Computed values

BC2N in P2221, -2.4% biaxial strain in the (010) plane by GW (G₀W₀@PBEsol) -> calculated Eg (direct) 3.534 eV
In₄GaAs₂Sb₃ in R3m, #160 by DFT (PBEsol) -> V/N 30.8 A^3/atom
Mo₄SSe₇ in P3m1, #156 by HSE06@PBE -> calculated bandgap 1.03 eV
Ga₅AlN₆ in R3, #146 by PET-OMat-S (machine-learned potential) (remark: without LO-TO splitting) -> top zone-centre optical mode 672 1/cm
Ba₂CdO₃ in C2/c, #15 by MACE-MPA-0 (machine-learned potential) -> E_f -2.14 eV atom⁻¹
ZnCdSi₂O₆ in Cm, #8, (010)-plane biaxial strain: +1.5% by DFT (PBEsol) -> maximum first-shell Zn–neighbour separation r_max 2.003 angstrom, out-of-plane strain normal to (010) -0.890 %
YTaO4 in I-4m2 by DFT (PBEsol) (remark: doubtful: the cell is unstable against strain in DFT) -> c11 348.2 GPa, c12 95.75 GPa, c13 124.1 GPa, c33 201.2 GPa, c44 -261.4 GPa
SiGe in Pmma, +1.2% biaxial strain in the (100) plane by MACE-MPA-0 (machine-learned potential) (remark: without LO-TO splitting) -> top zone-centre optical mode 404 1/cm; vs measured: Si0.5Ge0.5 (diamond-type random alloy, Fd-3m): highest zone-centre phonon = 490 cm⁻¹ (film, 300 K, Raman scattering)
SrAlGeH in P3m1, #156 by DFT (PBEsol) -> compression modulus 52 GPa
InGaAlN₃ in Imm2, #44 by GW (G₀W₀@PBE) -> calculated bandgap 1.92 eV
NaLuHf2O6 in Pmm2 by DFT (PBE) -> calculated Eg (direct) 3.725 eV
beta-Ge3N4 in P63/m, started as P63 by DFT (PBE) (remark: doubtful: it includes the strain energy of another functional's geometry) -> E_f 0.02 eV atom⁻¹; vs measured: Ge3N4 (phase not stated): formation enthalpy = -15.7 kcal/mol (298 K)
W₃Hf₅Si₆Ge₂ in Pmm2, #25, uniaxially strained by -2.4% along [010] by DFT (PBEsol) -> maximum first-shell Ge–neighbour separation r_max 3.257 angstrom, mean transverse normal strain 1.301 %
cubic perovskite SrFeO₃ by SevenNet-0 (machine-learned potential) -> compression modulus 116 GPa; vs measured: bulk modulus = 146 GPa
Cs₂RbInF₆ in Fm3̄m, #225 by PBE+D3(BJ) -> direction-averaged hole mass mh (harmonic mean) 1.918 m0
Ru2PbSi in P21 by DFT (PBE) (remark: doubtful: it includes the strain energy of another functional's geometry) -> E_f 0.18 eV atom⁻¹